How well do first-principles methods describe CsTbCdSe3 (Cmcm)?

### Band gap
| source | value | notes |
|---|---|---|
| r²SCAN+U, with Tb³⁺ and U = 5 eV, on the r²SCAN+rVV10 structure | 2.48 eV | calculated |
| experiment | 2.6 eV | single crystal, (001) face |
| experiment | 2.67 eV | single crystal, (010) face |

### Density
| source | value | notes |
|---|---|---|
| r2SCAN meta-GGA | 5.51 g/cm³ | calculated |
| r²SCAN+rVV10 | 5.7 g/cm³ | calculated |
| experiment | 5.682 g/cm³ | orthorhombic, 153 K, X-ray density |

### Volume
| source | value | notes |
|---|---|---|
| BEEF-vdW | 33.57 Å³/atom | calculated |
| r²SCANh | 32.13 Å³/atom | calculated |
| optB86b-vdW | 31.04 Å³/atom | calculated |
| r2SCAN meta-GGA | 32.17 Å³/atom | calculated |
| B3LYP | 34.58 Å³/atom | calculated |
| DFT (PBEsol) | 30.68 Å³/atom | calculated |
| RPBE | 35.34 Å³/atom | calculated |
| rVV10 | 32.03 Å³/atom | calculated |
| MS2 | 31.71 Å³/atom | calculated |
| BLYP | 35.62 Å³/atom | calculated |
| DFT (PBE) | 33.02 Å³/atom | calculated |
| DFT-LDA | 29.14 Å³/atom | calculated |
| PBE0 | 32.41 Å³/atom | calculated |
| HSE06 hybrid DFT | 32.49 Å³/atom | calculated |
| experiment | 31.23 Å³/atom | 153 K, diffraction |